Calculated properties

Compound & Symmetry & Case & Method & Calculated band-gap energy [eV] & measured \\
\hline
(11$\bar{2}$0) lithium antimonide surface & P6$_3$/mmc, No. 194 & 11.4 Å film & LAK & 1.14 & Li3Sb (hexagonal, P63/mmc): band gap 1.0 eV (n-type) \\
NaLiCr$_2$F$_8$ & Immm, No. 71 & - & HSEsol & 4.89 & - \\
(110) zincblende aluminum arsenide surface & F$\bar{4}$3m, No. 216 & 16.2 Å film & HSE06@PBE & 1.68 & bulk AlAs (F-43m): band gap 2.17 eV (298 K) \\
InAlO3 & R32 & - & GW (G₀W₀@PBE) & 4.26 & - \\
β-BaZn$_2$As$_2$ & I4/mmm, No. 139 & - & PBE+D3(BJ) & 0.00 & band gap 0.23 eV (tetragonal ThCr2Si2-type (beta), ceramic, four-probe dc conductivity) \\
(100) CsTlP$_2$S$_6$ surface & Imm2, No. 44 & 7.1 Å film & DFT (PBEsol) & 1.75 & - \\
MoCoSi & - & (110) film, about 8 Å thick (on the ordered crystal's own axes), with Pt for the outermost Co & DFT (PBE) & 0.00 & - \\
(111) fluorite-type cobalt disilicide surface & Fm$\bar{3}$m, No. 225 & 15.3 Å film & DFT (PBE) & 0.00 & - \\